DFT (LDA) run on ScAgGa (Cmcm, no. 63) finished: density of states within about 0.4 eV of the Fermi level = 0.703 states/eV per atom
MACE-MPA-0 (machine-learned potential) run on LaLuSe3 (Pnma) finished: bulk modulus = 55 GPa
DFT (r2SCAN) run on Sc2Ta3TiFe6 (I4mm, no. 107) finished: volume = 14.2 Å³/atom
MACE-MPA-0 (machine-learned potential) run on TiWO5 (Amm2, no. 38) (remark: without LO-TO splitting) finished: highest zone-center phonon frequency = 799 cm-1
PET-OMAD-S (machine-learned potential) run on ScGaAl (P-6m2, no. 187) finished: volume = 17.3 Å³/atom
DFT-PBEsol run on InBP2 (Pmc21) finished: shear modulus (Hill average) = 41.31 GPa, Young's modulus (Hill average) = 108.9 GPa, Poisson's ratio (Hill average) = 0.319, longitudinal speed of sound in a polycrystal = 5.895 km/s, transverse speed of sound in a polycrystal = 3.042 km/s, elastic Debye temperature = 391.0 K
PET-MAD-S 1.6 (machine-learned potential) run on Sr4Rh4PbSi3 (I4mm, no. 107) (remark: doubtful: it relaxed to a cell whose proportions differ from the given one's by over 8%) finished: shear modulus (Hill average) = 32.86 GPa, Young's modulus (Hill average) = 79.37 GPa, elastic constant C11 = 121.5 GPa, elastic constant C12 = 14.70 GPa, elastic constant C13 = 30.18 GPa, elastic constant C33 = 46.58 GPa
MACE-MPA-0 (machine-learned potential) run on BaPtAs2 (P2/m, no. 10) finished: lowest optical phonon at the zone centre (negative if imaginary) = 75.75 cm⁻¹
RS-DDH run on SrMg2Ti2O7 (Imm2, no. 44), -2% [100] uniaxial strain finished: calculated band gap = 4.38 eV
HISS run on Ta5Rh (C2/m) finished: calculated band gap = 0.00 eV
hybrid DFT (HSE06) run on ordered SnS0.25Se0.5Te0.25 (Cmmm, no. 65) finished: formation energy = -0.34 eV/atom
DFT-PBEsol run on LiSbTe2 (P4mm, no. 99) (remark: doubtful: the cell is unstable against strain in DFT) finished: elastic constant C11 = 76.91 GPa, elastic constant C12 = 36.07 GPa, elastic constant C13 = 13.66 GPa, elastic constant C33 = 50.92 GPa, elastic constant C44 = -48.41 GPa
r²SCAN+D3(BJ) run on ordered Mg0.5Zn0.5PbBr4 (C2/m, no. 12), -4.5% [010] uniaxial strain finished: lowest optical phonon at the zone centre (negative if imaginary) = 26.71 cm⁻¹
DFT-PBEsol run on Ba2CdTeO6 (R-3, no. 148), biaxially strained by +1.2% in the (0001) plane finished: energy relative to the unstrained cell = 2.587 meV/atom, mean in-plane stress, positive in tension = 2.358 GPa
PET-OMAD-S (machine-learned potential) run on rock-salt lead selenide (Fm-3m, no. 225) finished: volume = 28.4 Å³/atom; vs measured: volume = 28.45 Å³/atom (120 K, diffraction)
DFT (LDA) run on Cd3HgS2Te2 (P3m1), +1% uniaxial strain along [0001] finished: energy relative to the unstrained cell = 0.566 meV/atom, uniaxial stress, positive in tension = 0.645 GPa
hybrid DFT (HSE06) run on ordered PbSe0.8Te0.2 (R-3m, no. 166) finished: calculated band gap = 0.85 eV
PET-MAD-S 1.6 (machine-learned potential) run on Ag2InF5 (Immm, no. 71) finished: formation energy = -1.99 eV/atom
HSE12 run on Hf2WTiSi4 (Pmm2, no. 25) finished: density of states within about 0.2 eV of the Fermi level = 0.347 states/eV per atom
MACE-MPA-0 (machine-learned potential) run on Ba2CoAgC (P4/mmm, no. 123), P = 1.5 GPa (remark: without LO-TO splitting) finished: highest zone-center phonon frequency = 667 cm-1
rev-vdW-DF2 run on Cs3Ag2Cl2Br3 (I4/mmm, no. 139), -1% [110] uniaxial strain finished: volume = 37.1 Å³/atom
HSE03 run on K3ZnF6 (P-1, no. 2), biaxially strained by +3% in the (001) plane (remark: doubtful: a missing or small moment may come from starting with too little spin, or none) finished: calculated band gap = 0.00 eV
optB88-vdW run on ordered Zr0.5Ti0.5GeO4 (Immm, no. 71), P = 5 GPa (remark: without LO-TO splitting) finished: highest zone-center phonon frequency = 816 cm-1
HSE12 run on Sc2GeO5 (Cmc21, no. 36), keeping the Sc2SiO5 lattice finished: calculated smallest direct gap = 6.064 eV
WC run on Sr4Zn (Pm-3m, no. 221) (remark: doubtful) finished: density of states within about 0.2 eV of the Fermi level = 1.022 states/eV per atom
MACE-MPA-0 (machine-learned potential) run on Ca2LaFeO6 (Fm-3m, no. 225) (remark: not the ground state) finished: lowest optical phonon at the zone centre (negative if imaginary) = -220.7 cm⁻¹
HSE12s run on YIn2AlN4 (Cmmm, no. 65) finished: calculated band gap = 1.65 eV
PET-MAD-S 1.6 (machine-learned potential) run on RuPtAgAl3 (Amm2, no. 38) finished: volume = 14.9 Å³/atom
rev-vdW-DF2 run on NbMoGe4 (C2/m, no. 12) finished: density of states within about 0.2 eV of the Fermi level = 0.316 states/eV per atom
PBEsol+DMFT run on TaNi2B2 (I4/mmm, no. 139) finished: largest lasting moment of a d shell in the paramagnet = 0.093 μB, largest instantaneous moment of a d shell = 1.067 μB, mass enhancement of the quasiparticles = 1.228
hybrid DFT (HSE06) run on Mg2Zn3S4Se (Imm2) finished: calculated smallest direct gap = 3.368 eV
DFT (r2SCAN) run on ordered Sn0.5Si0.125Ge0.375 (Cm, no. 8), +0.5% [001] uniaxial strain (remark: without LO-TO splitting) finished: highest zone-center phonon frequency = 356 cm-1